DFT results

Crystal, Symmetry, System, Method, Remark, Result, measured
full-Heusler AlTaFe2, -, -, DFT-PBEsol, -, volume per atom 12.5 Å³ per atom, -
zinc-blende SiGe, -, -, r2SCAN+SOC, doubtful: it includes the strain energy of another functional's geometry, energy relative to the P21 phase 2.73 meV per atom, -
Sb2S3, R-3m, -, PET-OMat-S+D3(BJ) (machine-learned potential), -, volume per atom 23.9 Å³ per atom, Sb2S3 (Pnma): volume = 24.25 Å³/atom (diffraction)
Ti2CTe2, I4/mmm, -, DFT (LDA), without LO-TO splitting, highest Γ-point phonon frequency 600 cm⁻¹, -
rhombohedral BTO, -, -, hybrid DFT (HSE06), -, calculated bandgap 3.83 eV, "BaTiO3 (perovskite, P4mm): band gap = 3.3 eV (approximate)"
VSe, P63/mmc, -, SevenNet-0 (machine-learned potential), not the ground state, formation enthalpy -0.51 eV atom⁻¹, -
triclinic H12CuSnN2O6, P-1, (100)-plane biaxial strain: -1.5%, r2SCAN+D3(BJ), -, maximum first-shell bond length around tin 2.087 angstrom; εzz (z normal to the (100) plane) 0.795 %, -
monoclinic LiFe3O2F6, P21/c, -, DFT (r2SCAN), -, largest local spin magnetic moment μ_spin 4.170 μ_B, -
trigonal In5GaN6, P31m, -, GFN1-xTB (tight binding), -, bulk modulus B0 80 GPa, -
rhombohedral Bi2TeSe, R-3m, -, optB88-vdW, doubtful, mean Fermi speed 8.553 10⁵ m/s, -
CoPdNi2Si2Ge2, Pm, -, PET-OMat-S (machine-learned potential), -, G_VRH 56.41 GPa; E_VRH 150.2 GPa, -
SiO2, P6222, +2% biaxial strain in the (11-20) plane, PET-OMat-S (machine-learned potential), -, total energy per atom referenced to zero strain 7.354 meV per atom; average in-plane stress (tensile positive) 4.205 GPa, -
BiSbSe3, -, "2D form, biaxially strained in plane by +4%", DFT (r2SCAN), -, total energy per atom referenced to zero strain 24.76 meV per atom; mean normal membrane stress (tension positive) 3.194 N/m, -
WMoS2Se2, -, "sheet, +0.8% uniaxial strain along a shortest lattice vector", hybrid DFT (HSE06), -, electron affinity 3.93 eV, -
orthorhombic HfZr3O8, Pmm2, (100)-plane biaxial strain: +0.8%, DFT (r2SCAN), doubtful, hole effective mass (harmonic mean over directions) 1.285 m0, -
Sr2ZrRuO6, I4/m, -1.5% biaxial strain in the (001) plane, DFT (r2SCAN), -, near-EF spin polarization -100 %; largest local spin magnetic moment μ_spin 1.457 μ_B; total energy per atom referenced to zero strain 6.286 meV per atom; average in-plane stress (tensile positive) -4.937 GPa, -
Zr6FeTe2, P-62m, +1.5% biaxial strain in the (0001) plane, DFT-PBE, -, density of states N(E) averaged over approximately EF ± 0.2 eV 0.744 states/eV per atom; total energy per atom referenced to zero strain 5.959 meV per atom; average in-plane stress (tensile positive) 3.072 GPa, -
CrZrN2, P4/mmm, -, PET-OMat-S (machine-learned potential), -, bulk modulus B0 202 GPa, -
trigonal Ge2Sn, P3m1, -, rSCAN, -, calculated bandgap 0.00 eV, -
In6AlP5As2, R3m, +1.5% biaxial strain in the (0001) plane, LAK, -, conduction-band effective mass 0.11 m0, -
orthorhombic Ti2ZrNbGe2Si6, C222, "+1.6% (010) biaxial strain, out-of-plane dimension fixed", PW91, -, density of states N(E) averaged over approximately EF ± 0.4 eV 0.302 states/eV per atom, -
trigonal InGa3Se3S, P3m1, under an applied pressure of 3 GPa, r2SCAN+D3(BJ), -, calculated bandgap 1.11 eV, -
rhombohedral SnSiO4, R-3m, -, MACE-MPA-0 (machine-learned potential), -, G_VRH 17.25 GPa; E_VRH 48.66 GPa; stiffness matrix element C11 119.0 GPa; stiffness matrix element C12 60.00 GPa; stiffness matrix element C13 70.82 GPa; stiffness matrix element C33 210.4 GPa, -
tetragonal Ca2BiTaO6, I4/m, -, DFT-PBEsol, -, formation enthalpy -2.61 eV atom⁻¹, -
monoclinic CoPdNi2Ge4, Pm, -, MACE-MPA-0 (machine-learned potential), -, bulk modulus B0 128 GPa, -
rhombohedral PtNi3Al4, R3, -, DFT-PBEsol, -, formation enthalpy -0.74 eV atom⁻¹, -
tetragonal niobium digermanide, I4/mmm, in the unit cell of NbSi2, DFT (LDA), -, mean NN distance 2.663 angstrom; average of the 10 shortest interatomic distances from the Ge site 2.679 angstrom, -
cubic CoFe, Pm-3m, -, DFT-PBE, -, stiffness matrix element C12 155.1 GPa; stiffness matrix element C44 133.6 GPa; largest local spin magnetic moment μ_spin 2.806 μ_B; Poisson's ratio (Hill) 0.290; longitudinal sound speed in the polycrystalline material 6.192 km/s; S-wave velocity of the polycrystalline material 3.368 km/s, "ordered moment = 3.05 μB (ordered CsCl type, for Fe, approximate)"
orthorhombic InGaPSb, Pmm2, (001)-plane biaxial strain: -2.4%, DFT-PBE, without LO-TO splitting, highest Γ-point phonon frequency 300 cm⁻¹, -
L12 FeNi3, Pm-3m, -, DFT-PBE, -, volume per atom 11.1 Å³ per atom, volume = 11.14 Å³/atom (diffraction)
cubic bismuth(III) oxide, Fd-3m, (111)-plane biaxial strain: +0.5%, rev-vdW-DF2, -, calculated Eg^dir 2.462 eV, "unstrained Bi2O3 (β, tetragonal, P-421c): band gap = 2.58 eV"
In2GaYN4, Pm, at 3 GPa, GLLB-SC, -, conduction-band effective mass 0.16 m0, -